Cs3HSe2O8 in C2/m by r2SCAN → cell volume per atom 19.5 A^3/atom; vs experimental value: Cs3HSe2O8 (P21/m): volume = 18.91 Å³/atom (diffraction)
TlAgHg2F8 in Pmmm by r2SCAN → cell volume per atom 14.2 A^3/atom
LiBiZnF6 in P-31c by r2SCAN → cell volume per atom 12.8 A^3/atom
C$_{10}$H$_5$Ag$_2$N$_3$O$_4$ in No. 9 by r2SCAN+rVV10 → cell volume per atom 10.7 A^3/atom; vs experimental value: volume = 11.31 Å³/atom (298 K, diffraction)
Pd-Au-Bi compound Pd$_3$Au$_2$Bi$_2$ in No. 12 by r2SCAN → cell volume per atom 19.3 A^3/atom
Ti-Ni-In compound TiNiIn in No. 189 by r2SCAN → cell volume per atom 15.8 A^3/atom
CoFeP$_2$O$_7$ in No. 1 by r2SCAN+U → cell volume per atom 11.0 A^3/atom
strontium plutonium chloride SrPuCl$_6$ in No. 148 by r2SCAN+U → cell volume per atom 31.2 A^3/atom
La-Rh-Cu compound LaRhCu$_4$ in No. 65 by r2SCAN → cell volume per atom 15.6 A^3/atom
KAg2SnF8 in P2/m by r2SCAN → cell volume per atom 15.5 A^3/atom
Sc4RuAg3 in P4/mmm by r2SCAN → cell volume per atom 19.0 A^3/atom
Ba5Bi3O in I4/mcm by r2SCAN+rVV10 → cell volume per atom 38.3 A^3/atom
Tl$_2$AsOF$_5$ in No. 107 by r2SCAN+rVV10 → cell volume per atom 16.7 A^3/atom
barium copper silicide BaCu$_{12}$Si$_6$ in No. 166 by r2SCAN → cell volume per atom 14.7 A^3/atom
calcium cobalt niobium nitride CaCoNb$_2$N$_4$ in No. 63 by r2SCAN → cell volume per atom 11.2 A^3/atom
yttrium silver selenide YAg$_5$Se$_4$ in No. 71 by r2SCAN → cell volume per atom 23.7 A^3/atom
Ti6Pt5Cu in C2/m by r2SCAN → cell volume per atom 15.2 A^3/atom
strontium iron silicide SrFeSi in No. 129 by r2SCAN+rVV10 → cell volume per atom 24.0 A^3/atom
cesium platinum oxide CsPtO$_2$ in No. 63 by r2SCAN+rVV10 → cell volume per atom 23.8 A^3/atom
Y-Co-Al compound YCoAl in No. 189 by r2SCAN → cell volume per atom 18.1 A^3/atom
magnesium vanadium germanide MgV$_6$Ge$_6$ in No. 191 by r2SCAN → cell volume per atom 15.2 A^3/atom
CsAsCl$_4$ in No. 4 by r2SCAN+rVV10 → cell volume per atom 31.6 A^3/atom
tetragonal MoTiBa2O6 in I4/mmm by r2SCAN+U → cell volume per atom 13.2 A^3/atom
Sr2Zn3In6 in P-62m by r2SCAN → cell volume per atom 25.3 A^3/atom